Simulation summary

Ni4Mn5F18 (P321)
functional: r2SCAN+U
formation enthalpy: -2.7 eV atom⁻¹

NiSbO$_3$F (Cc, no. 9)
functional: r2SCAN+U
formation enthalpy: -1.7 eV atom⁻¹

Rh$_7$Sc$_4$Si$_6$ (I4/mmm, no. 139)
functional: DFT-r2SCAN
formation enthalpy: -1.0 eV atom⁻¹

trirutile MgSb$_2$O$_6$
functional: DFT-r2SCAN
formation enthalpy: -2.0 eV atom⁻¹
experiment: formation enthalpy = -1733 kJ/mol (at 298 K, from the Gibbs energy and entropy)

BiCaCs (P4/nmm, no. 129)
functional: HSEsol
formation enthalpy: -0.9 eV atom⁻¹

Fe$_2$Mn$_7$O$_{10}$ (P2, no. 3)
functional: r2SCAN+U
formation enthalpy: -1.8 eV atom⁻¹

BiBaLi (Pnma, no. 62)
functional: DFT-r2SCAN
formation enthalpy: -1.0 eV atom⁻¹

PtIrCaB$_2$ (F222, no. 22)
functional: DFT-r2SCAN
formation enthalpy: -0.7 eV atom⁻¹

AuPtK$_3$C$_4$ (P6$_3$mc, no. 186)
functional: DFT-r2SCAN
formation enthalpy: 0.0 eV atom⁻¹

CaSrBaP$_2$ (P3m1, no. 156)
functional: r2SCANh
formation enthalpy: -1.3 eV atom⁻¹

K$_3$CoO$_4$ (Pmmm, no. 47)
functional: DFT-HSE06
formation enthalpy: -1.1 eV atom⁻¹

Be$_2$Li (Fd$\bar{3}$m, no. 227)
functional: DFT-r2SCAN
formation enthalpy: 0.1 eV atom⁻¹

CuNb$_2$C MAX phase
functional: DFT-r2SCAN
formation enthalpy: -0.2 eV atom⁻¹

AlGaS$_3$ (Cc, no. 9)
functional: DFT-r2SCAN
formation enthalpy: -1.0 eV atom⁻¹

Rh$_4$Mn$_3$LaO$_{12}$ (Im$\bar{3}$, no. 204)
functional: r2SCAN+U
formation enthalpy: -1.8 eV atom⁻¹

Tl$_7$Sb$_6$S$_{13}$ (R$\bar{3}$, no. 148)
functional: r2SCAN+rVV10
formation enthalpy: -0.4 eV atom⁻¹

PbAg$_4$BaS$_4$ (P$\bar{3}$m1, no. 164)
functional: DFT-HSE06
formation enthalpy: -0.7 eV atom⁻¹

NaCO2 (P21/c)
functional: DFT-PBE
formation enthalpy: -1.5 eV atom⁻¹
experiment: formation enthalpy = -1323 kJ/mol for Na2C2O4 (powder, 298.15 K, solution calorimetry)

IrUGe (Pnma, no. 62)
functional: DFT-PBE
formation enthalpy: -0.6 eV atom⁻¹

FeSbS (P2$_1$/c, no. 14)
functional: DFT-PBEsol
formation enthalpy: -0.5 eV atom⁻¹

NbSm$_6$Na$_9$O$_{16}$ (P2/m, no. 10)
functional: DFT-HSE06
formation enthalpy: -2.6 eV atom⁻¹

Fe$_2$BiTlO$_5$ (P4/mmm, no. 123)
functional: r2SCAN+U
formation enthalpy: -1.4 eV atom⁻¹

Sr2CoRh3Si4 (P-4m2)
functional: DFT-r2SCAN
formation enthalpy: -0.8 eV atom⁻¹

LaLiTe$_2$ (P3m1, no. 156)
functional: DFT-PBE
formation enthalpy: -1.4 eV atom⁻¹